DFT results

When CoPt3 in C2/m (spins parallel) is calculated with AM05, the magnetic moment per atom is 0.68 μ_B/atom. In experiments on Co0.25Pt0.75 (Pm-3m), the saturation moment per atom is 0.61 μB.

When CoCrCaC2 in I-4m2 is calculated with PET-OMat-S (machine-learned potential) (remark: without LO-TO splitting), the highest-frequency Γ mode without LO–TO splitting is 584 1/cm.